CrNb3S6 [#182] by PBE -> highest magnetic moment on any atom 2.63 μB, saturation magnetic polarisation J_s 0.20 T, spin polarization ratio at the Fermi energy (absolute value) 92 %, FM stabilisation energy against the most favourable competing order 23 meV per magnetic atom [expt.: saturation moment per atom 0.268 μB (sqrt3 x sqrt3 Cr-intercalated 2H-NbS2, single crystal, 2 K, M(H) magnetometry)]
ScNbFeB2 [#65] by r²SCAN -> highest magnetic moment on any atom 1.42 μB, saturation magnetic polarisation J_s 0.00 T, spin polarization ratio at the Fermi energy (absolute value) 0.0 %, FM stabilisation energy against the most favourable competing order -57 meV per magnetic atom